Calculated properties

* wurtzite InP: DFT (PBEsol) atomic volume 25.3 Å³/atom; vs experimental value: InP (F-43m): volume 25.27 Å³/atom (diffraction)
* NbMoN<sub>2</sub> in P-6m2: LAK atomic volume 10.9 Å³/atom
* AsBrCd2 in P3m1, +0.5% (0001) biaxial strain: DFT (PBEsol) atomic volume 30.7 Å³/atom
* Ta<sub>6</sub>NbC<sub>7</sub> in Immm, under biaxial strain of -1% in the (010) plane: DFT (r2SCAN) atomic volume 10.9 Å³/atom
* SnPb2Ge3 in I-4m2: DFT (PBE) atomic volume 32.5 Å³/atom
* ScAlN<sub>2</sub> in P3m1: SevenNet-l3i5+D3(BJ) (machine-learned potential) atomic volume 12.3 Å³/atom
* CdPtAs2 in R3m: PET-MAD-S 1.6 (machine-learned potential) atomic volume 24.4 Å³/atom
* Fe2Mo in P63/mmc: DFT (PBEsol) (remark: doubtful) atomic volume 11.7 Å³/atom
* TiSn<sub>2</sub>S<sub>6</sub> in P-3m1: PBE+D3(BJ) atomic volume 21.2 Å³/atom
* TiCrCo<sub>2</sub>Sb<sub>2</sub> in R3m: DFT (PBEsol) atomic volume 16.1 Å³/atom
* ZnCrSi in C2: DFT (PBEsol) atomic volume 12.5 Å³/atom
* Zn2PbSn in Pm, -2% biaxial strain in the (001) plane: optB86b-vdW atomic volume 22.0 Å³/atom